First-principles data

crystal  symmetry  system  theory  result  lab value
C₁₆H₈Br₈GaS₄Se₈  #15  +1% [001] uniaxial strain  rVV10  volume 18.8 Å³ per atom  unstrained C16H8Br8GaS4Se8 (C2/c): volume 19.03 Å³/atom (293 K, diffraction)
NbRh₂Zn  #225  -  PBEsol  formation energy -0.47 eV per atom  -